ordered CdSe0.25Te0.75 (P1) (Cm order with 42% unlike pairs) was studied in LAK, where its theoretical VBM–CBM gap equals 1.20 eV.
HgCd2S2Se (Imm2) was studied in PBE, where its theoretical VBM–CBM gap equals 0.32 eV.
SnSi2O6 (C222) was studied in PBEsol, where its theoretical VBM–CBM gap equals 3.29 eV.
Within PBE+D3(BJ), ReMoTe4 (Cm) is found to have a theoretical VBM–CBM gap of 0.00 eV.
In experiments on LaAlO3 (R-3c), the band gap is 5.6 eV (perovskite). rhombohedral perovskite lanthanum aluminum oxide was studied in HSE06@PBE, where its theoretical VBM–CBM gap equals 5.86 eV.
ordered W0.5Mo0.5O3 (P21) (+1.12% shear strain between [100] and [010]) was studied in HSE06@PBE, where its theoretical VBM–CBM gap equals 2.92 eV.
sodium metathioborate (NaBS2) (P21/c) was studied in PBEsol, where its theoretical VBM–CBM gap equals 2.01 eV.
Within PBEsol, Zr5CN4 (C2/m) (+3% biaxial strain in the (001) plane) is found to have a theoretical VBM–CBM gap of 0.00 eV.
Within r2SCAN, Nb5N6 (P63/mcm) (+3% biaxial strain in the (0001) plane) is found to have a theoretical VBM–CBM gap of 0.00 eV.
Within AM05, ordered SnS0.5Se0.5 (Pmm2) (+0.75% uniaxial strain along [001]) is found to have a theoretical VBM–CBM gap of 0.00 eV.
ZrHf2S5Se (P3m1) (+1.5% biaxial strain in the (0001) plane) was studied in PBE+D3(BJ), where its theoretical VBM–CBM gap equals 0.60 eV.
ScAlB2N4 (Pm) was studied in PBE0, where its theoretical VBM–CBM gap equals 4.04 eV.
Within PBEsol, Cd4Mn2S3Se3 (P3m1) is found to have a theoretical VBM–CBM gap of 0.00 eV.
Within LDA, ordered RuGe0.25Si0.75 (R3) is found to have a theoretical VBM–CBM gap of 0.19 eV.
Within optB86b-vdW, Al2H (R-3m) is found to have a theoretical VBM–CBM gap of 0.00 eV.
Within PBE0@PBE, ordered WS1.5Se0.5 (P3m1) (-1.2% biaxial strain in the (0001) plane) is found to have a theoretical VBM–CBM gap of 1.94 eV.
HgCd2S3 (I-4m2) (-2% biaxial strain in the (001) plane) was studied in r2SCAN, where its theoretical VBM–CBM gap equals 0.85 eV.
Within PBE0@PBE, a two-dimensional (2D) nanosheet of Sr3SO6 is found to have a theoretical VBM–CBM gap of 4.81 eV.
Within PBE0@PBE, SnGe7S2Se6 (Pm) (+1.6% biaxial strain in the (001) plane) is found to have a theoretical VBM–CBM gap of 1.88 eV.
Within LDA, ordered MoSe0.25Te1.75 (P3m1) (+1% uniaxial strain along [1-100], other dimensions held) is found to have a theoretical VBM–CBM gap of 0.29 eV.
In experiments on unstrained MoN (P63mc), the band gap is 0 eV (a metal, no gap). NiAs-type molybdenum mononitride (+3% uniaxial strain along [1-100], other dimensions held) was studied in PBE, where its theoretical VBM–CBM gap equals 0.00 eV.
Within PBE, ScAgOS (P3m1) is found to have a theoretical VBM–CBM gap of 0.00 eV.
Experimentally, unstrained HfO2 (phase not stated) has a band gap of 5.8 eV (approximate). Within GW (G0W0@PBE), rutile hafnium dioxide (-0.8% biaxial strain in the (001) plane) is found to have a theoretical VBM–CBM gap of 5.82 eV.
Measurements on ZnAl2S4 (Fd-3m) find a band gap of 3.5 eV (single crystal, 300 K, optical absorption edge). alpha-zinc aluminum sulfide was studied in HSE06@PBE, where its theoretical VBM–CBM gap equals 3.41 eV.
Experiment gives unstrained CdSe (hexagonal, P63mc) a band gap of 1.74 eV. wurtzite CdSe (P63mc) (+1.2% biaxial strain in the (0001) plane) was studied in PBE, where its theoretical VBM–CBM gap equals 0.50 eV.
boron antimonide (BSb) (F-43m) was studied in PBEsol, where its theoretical VBM–CBM gap equals 0.66 eV.
In the lab, Si3N4 (P31c) shows an optical gap of 5.6 eV (powder, diffuse reflectance edge). Within PBE, α-trisilicon tetranitride is found to have a theoretical VBM–CBM gap of 4.61 eV.
In experiments on LaCrO3 (Pnma), the band gap is 3.21 eV (powder). lanthanum orthochromite (LaCrO3) (Pnma) (spins ferromagnetic) was studied in HSE06, where its theoretical VBM–CBM gap equals 3.60 eV.
Cu3MgS4 (P4mm) was studied in PBE, where its theoretical VBM–CBM gap equals 0.00 eV.
Experiment gives unstrained TlInTe2 (I4/mcm) a band gap of 0.86 eV (indirect). Within LDA, TlSe-type thallium indium telluride (-1% biaxial strain in the (110) plane) is found to have a theoretical VBM–CBM gap of 0.00 eV.
InAlO3 (Cc) was studied in HSE06@PBE, where its theoretical VBM–CBM gap equals 3.84 eV.
Ni5Co5ZrCa (Cmm2) was studied in PBE, where its theoretical VBM–CBM gap equals 0.00 eV.